First-principles data

ordered CeTe0.5S0.5 [P4/mmm], -0.5% biaxial strain in the (100) plane by GGA-PBEsol (remark: doubtful) => magnetic moment 0.3 μB per atom
CrVO3F [Cmcm] by PBE+U => magnetic moment 0.7 μB per atom
TiReTe4 [P-6m2] by rev-vdW-DF2 => magnetic moment 0.0 μB per atom
Fe2CoZn [P4/mmm] by revPBE => magnetic moment 1.7 μB per atom
distrontium rhodate (Sr2RhO4) [I4/mmm], at 5 GPa by GGA-PBEsol => magnetic moment 0.1 μB per atom
ordered ReSe0.5Te1.5 [P3m1] by GGA-PBE (remark: doubtful) => magnetic moment 0.2 μB per atom
CoCu4 [P-1] by GGA-PBEsol => magnetic moment 0.0 μB per atom
Sr2SiMnO6 [P-3m1] by PBE0 (remark: not the ground state) => magnetic moment 0.3 μB per atom
Sr2HfRuO6 [P4/mcc] by GGA-PBE => magnetic moment 0.2 μB per atom
Co2PBr [P3m1] by rev-vdW-DF2 => magnetic moment 0.3 μB per atom
MnNiF4 [Cmmm], -2.4% uniaxial strain along [100], other dimensions held by PBE+U => magnetic moment 0.5 μB per atom
Cd2FePO6 [Cmc21] by r²SCAN => magnetic moment 0.0 μB per atom
CaCu5-type LaNi5 [P6/mmm], at 4 GPa by LDA (remark: doubtful) => magnetic moment 0.0 μB per atom
LiTi3O6 [P-3m1] by GGA-PBEsol => magnetic moment 0.1 μB per atom
BiVTe4 [P-6m2], on the lattice of BiTaTe4 by PBE+D3(BJ) => magnetic moment 0.2 μB per atom
CuCr2S2Te2 [Cm] by GGA-PBEsol => magnetic moment 0.7 μB per atom
delafossite PrCuO2, -2% uniaxial strain along [1-100] by GGA-PBE => magnetic moment 0.5 μB per atom
AgRu3 [Pm-3m], on the lattice of Ru3Rh by r²SCAN => magnetic moment 0.8 μB per atom
BaFe2GeO6 [Cc] by PBE+U => magnetic moment 0.0 μB per atom
WVS2Te2 [P3m1] by PBE+D3(BJ) => magnetic moment 0.1 μB per atom
CoPt [Pm-3m] by GGA-PBEsol => magnetic moment 1.1 μB per atom; vs expt.: CoPt (tetragonal, P4/mmm): saturation moment per atom 1.18 μB (low temperature)
Ba2CoMoO6 [P4/mmm] by GGA-PBE => magnetic moment 0.3 μB per atom
RhCo4Ni [Cm], +3% biaxial strain in the (001) plane by GGA-PBE => magnetic moment 1.4 μB per atom
Cd2MnO4 [Fmmm], at 7.5 GPa by LDA => magnetic moment 0.0 μB per atom
Pd3Ni5 [Pm], +2.4% biaxial strain in the (001) plane, other dimensions held by GGA-PBEsol => magnetic moment 0.6 μB per atom
Co3Al2GeO8 [Imm2], -0.75% uniaxial strain along [100] by GGA-PBEsol => magnetic moment 0.1 μB per atom
Mn2Co4SnSb [R-3m], on the lattice of Mn2Co4GeSb by rVV10 => magnetic moment 1.4 μB per atom; vs expt.: unstrained Co2MnSn0.5Sb0.5 (alloy, Fm-3m): saturation moment per atom 1.315 μB (5 K, SQUID)
NiPd3 [Pm-3m], on the lattice of Al3Ni by GGA-PBE (remark: doubtful) => magnetic moment 0.4 μB per atom
WReTe4 [P-6m2], at 1 GPa by rSCAN => magnetic moment 0.2 μB per atom
CoCu2Ni [Cm] by GGA-PBE => magnetic moment 0.5 μB per atom
MnNiB2P2 [Pm], +2.4% biaxial strain in the (010) plane by r²SCAN => magnetic moment 0.4 μB per atom
Sr2MnV2O9 [P2_1] by r²SCAN => magnetic moment 0.2 μB per atom